Calculated properties

Q: What does TASK give for AgAu2Mn(100) in I-4m2 (8.0 Å film)?
A: The E_vac − E_F is 3.99 eV.

Task: estimate the r2SCAN+SOC result for Sc5GeTe4(110) in I4/m (12.9 Å film).
Answer: calculated electronic band gap 0.00 eV

Q: What does RS-DDH give for Sn5S6Se4 in P-3m1?
A: The calculated width of the largest electronic gap close to E_F is 1.433 eV and the calculated HOMO-LUMO gap is 1.433 eV.
In experiments on SnS1.2Se0.8 (alloy, P-3m1), the band gap is 1.71 eV (300 K, piezoreflectance).

Task: estimate the r²SCAN result for barium-site lanthanum (La_{Ba}) in tetragonal Ba122 (1 in 5).
Answer: DOS near E_F (about ±0.4 eV) 0.748 states/eV per atom

Task: estimate the r2SCAN+rVV10 result for silicon-site cobalt (Co_{Si}) (site 4 of 10) in SnGe2Si5 in P3m1 (1 in 30).
Answer: DOS near E_F (about ±0.4 eV) 0.136 states/eV per atom

Task: estimate the rVV10 result for Au2MgF8 in C2/m.
Answer: formation energy -1.82 eV/atom

Q: What does HSE give for ZrLaSbO6(11-20) in P312 (10.8 Å film)?
A: The calculated minimum direct band gap is 4.562 eV.

Task: estimate the HSE result for AcCN2F(010) in P2_1/m (8.2 Å film).
Answer: calculated electronic band gap 4.43 eV

Task: estimate the GGA-PBEsol result for AlGaBAs3 in Cm.
Answer: lowest Γ-point phonon frequency excluding acoustic modes (imaginary reported as negative) 82.01 cm^-1

Task: estimate the GFN1-xTB (tight binding) result for the neutral boron self-interstitial (B_{i}) in AlB7P6As2 in P3m1 (48-atom cell).
Answer: DOS near E_F (about ±0.4 eV) 0.115 states/eV per atom

Task: estimate the HSE result for AuRbSeS2(010) in C2/c (12.4 Å film).
Answer: calculated minimum direct band gap 2.780 eV

Task: estimate the HSE result for Rb6Te5Se in P31m (remark: doubtful: the cell and its end members may not have kept one structure).
Answer: formation energy referenced to the P-62m phases of RbSe and RbTe 2.199 meV atom⁻¹